InYAl4N6 (space group P3m1) by LAK -> hole conductivity effective mass (directional harmonic mean) 0.864 m₀
WMoS4, two-dimensional structure, uniaxial strain of +2% in the sheet plane, transverse to the shortest primitive vector by LDA -> E_vac − E_VBM 6.1 eV
La2ScAl3O9 (space group Cmmm) by MACE-MPA-0+D3(BJ) (machine-learned potential) -> mean atomic volume 10 Å³ per atom
Li2TaNbO6 (space group C2), +1% axial strain in the [001] direction by rSCAN -> effective mass of electrons 2.06 m₀
RuCo2NiSi8 (space group R3m), 5 GPa by r²SCAN -> mean atomic volume 13 Å³ per atom
Al5P4As (space group I-4), -2% isotropic strain within the (001) plane by PET-OMAD-S (machine-learned potential) -> mean atomic volume 20 Å³ per atom
2H-SiC (space group P6_3mc), starting from the wurtzite structure by PBE -> mean atomic volume 11 Å³ per atom [experiment: volume 10.34 Å³/atom (diffraction)]
Cd2SeTe (space group P-4m2) by HSE06@PBE -> computed smallest direct gap 1.236 eV
InGaTe2, two-dimensional structure by PBEsol+D3 (remark: doubtful) -> electron affinity 3.9 eV
Sr2ScNbO6 (space group P4/mmm) by PBE -> mean atomic volume 14 Å³ per atom
MgZn4CdO6 (space group P3m1), biaxially strained by +1.6% in the (0001) plane, cell otherwise fixed by HSE06@PBE -> computed band-gap energy 1.9 eV
GaAlP2 (space group P3m1) by PET-OMAD-S (machine-learned potential) (remark: without LO-TO splitting) -> highest phonon wavenumber at q = 0 (without LO–TO splitting) 436 cm-1